Simulation summary

Mg3N2 [Ia-3]
functional: r2SCAN+rVV10
energy of formation: -0.96 eV/atom
experiment: formation enthalpy = -463 kJ/mol, or -0.96 eV/atom

CsNaTiO3 [Cmcm]
functional: hybrid DFT (HSE06)
remark: without LO-TO splitting
top optical phonon: 824 cm-1

MgZrNb₂O₈ [P2, No. 3]
functional: DFT (r2SCAN)
volume: 11.6 Å³/atom

Ta₂Au [Fmmm, No. 69]
functional: DFT (r2SCAN)
root-mean-square Fermi velocity: 6.41 10⁵ m/s
plasma frequency along a: 6.25 eV
plasma frequency along b: 6.40 eV
plasma frequency along c: 4.63 eV

TaNbSe [P4/nmm, No. 129]
functional: Ziman's formula (on r2SCAN's electron-phonon coupling, with PBEsol's spin-orbit correction)
rise of the phonon-limited resistivity with temperature at 300 K in r2SCAN, with any correction for spin-orbit coupling: 0.358 % per K

Zr₆N₅ [C2/m, No. 12]
functional: isotropic Eliashberg theory in r2SCAN
superconducting temperature by isotropic Eliashberg theory: 4.7 K

Tc₂Fe₃Ga₃ [Immm, No. 71], (114) slab
functional: DFT (r2SCAN)
work function: 4.62 eV

Ta₃C₂ [Immm, No. 71], (011) slab
functional: DFT (r2SCAN)
surface energy: 2.66 J/m2

ScTe₅ [Cmcm, No. 63]
functional: r2SCAN+D4
net moment: 0.00 μB/atom

Mn3Au5 [C2/m]
functional: DFT (r2SCAN)
shear modulus: 31 GPa
Young's modulus: 85 GPa

TbV₄Fe₈ [I4/mmm, No. 139]
functional: DFT (r2SCAN)
volume: 13.6 Å³/atom

ScHf₃ [P6₃/mmc, No. 194], (101̄2) slab
functional: DFT (r2SCAN)
surface energy: 1.98 J/m2

AgGa3As2Se2 [C2]
functional: hybrid DFT (HSE06)
calculated band gap: 0.80 eV

LiYCu2Ge2 [P-3m1]
functional: DFT (r2SCAN)
net moment: 0.00 μB/atom

Ti₃WMo₂B₄ [Amm2, No. 38]
functional: DFT (r2SCAN)
plasma energy in r2SCAN: 3.95 eV
resistivity at 300 K of a square wire 8 nm wide in r2SCAN: 16.2 μΩ cm
phonon-limited resistivity at 77 K by Ziman's formula in r2SCAN: 0.98 μΩ cm
Drude lifetime of the electrons at 300 K in r2SCAN: 19.1 fs
rise of the phonon-limited resistivity with temperature at 300 K: 0.459 % per K
ratio of the highest to the lowest resistivity by direction in r2SCAN: 2.65

Li2SnGeS4 [I-42m]
functional: hybrid DFT (HSE06)
calculated least direct gap: 2.46 eV

alpha-magnesium orthosilicate
functional: r2SCAN+rVV10
largest acousto-optic figure of merit for longitudinal sound: 0.10 10⁻¹⁵ s³/kg
largest Brillouin figure n⁷p²/ρv: 9.0 10⁻⁹ m² s/kg
change of the mean refractive index with pressure: 0.38 10⁻³ per GPa
largest stress-optic coefficient: 1.69 per TPa

murdochite-type Mg₆MnO₈
functional: Boltzmann equation in r2SCAN+U
remark: without scattering by spins
ratio of the best direction's lattice thermal conductivity to the worst's at 300 K by the Boltzmann equation in r2SCAN+U: 1.00
lattice thermal conductivity in its worst direction at 300 K by the Boltzmann equation in r2SCAN+U: 16.91 W/(m K)
mean lattice thermal conductivity in r2SCAN+U at 300 K: 16.91 W/(m K)

lithium cuprate (Li₂CuO₂) [Immm, No. 71]
functional: DFT (r2SCAN)
largest atomic moment: 0.64 μB
magnetisation: 0.00 T
lead of parallel spins over the best other order: -4 meV per magnetic atom
experiment: ordered moment = 0.963 μB (orthorhombic Immm, single crystal, for Cu, 2 K, single-crystal neutron diffraction), saturation moment per atom = 0.198 μB (single crystal, in a saturating field, 1.45 K, pulsed-field magnetization to 60 T)

ZnSnAsP [I2₁2₁2₁, No. 24]
functional: Boltzmann equation in r2SCAN
share of the lattice thermal conductivity that is tunnelling between modes at 300 K by the Boltzmann equation in r2SCAN: 0.39 %
ratio of the best direction's lattice thermal conductivity to the worst's at 300 K by the Boltzmann equation in r2SCAN: 1.10
lattice thermal conductivity in its worst direction at 300 K by the Boltzmann equation in r2SCAN: 22.66 W/(m K)
mean width of the phonons, as a share of their frequency, in r2SCAN at 300 K: 0.9 %
mean lattice thermal conductivity in r2SCAN at 300 K: 23.91 W/(m K)
experiment: ZnSnAsP (alloy, I-42d): thermal conductivity = 2.3 W/(m K) (300 K, flash thermal diffusivity)

Ti₂ReB₂ [P4/mbm, No. 127]
functional: the bands' velocities (r2SCAN, with PBEsol's spin-orbit correction)
plasma energy in r2SCAN: 3.78 eV

Ba₃BiO [Pm3̄m, No. 221]
functional: DFT (r2SCAN)
density: 6.54 g/cm³
energy above competing phases: 52 meV/atom
cohesive energy: 3.95 eV/atom
states at Fermi level: 0.55 per eV per atom

spinel hafnium(IV) nitride
functional: DFT (r2SCAN)
electronic permittivity by r2SCAN: 8.00

yttrium(III) telluride (Y₂Te₃) [Fddd, No. 70]
functional: hybrid DFT (HSE06)
lattice thermal conductivity along a at 300 K by the Boltzmann equation in HSE06: 2.43 W/(m K)
lattice thermal conductivity along b at 300 K by the Boltzmann equation in HSE06: 2.64 W/(m K)
lattice thermal conductivity along c at 300 K by the Boltzmann equation in HSE06: 2.43 W/(m K)
free path beyond which half of the heat is carried at 300 K by the Boltzmann equation in HSE06: 64.3 nm
mean lattice thermal conductivity with one isotope of each element at 300 K by the Boltzmann equation in HSE06: 2.52 W/(m K)
share of the heat-carrying phonons' scattering that is by four-phonon collisions at 300 K by the Boltzmann equation in HSE06: 5.7 %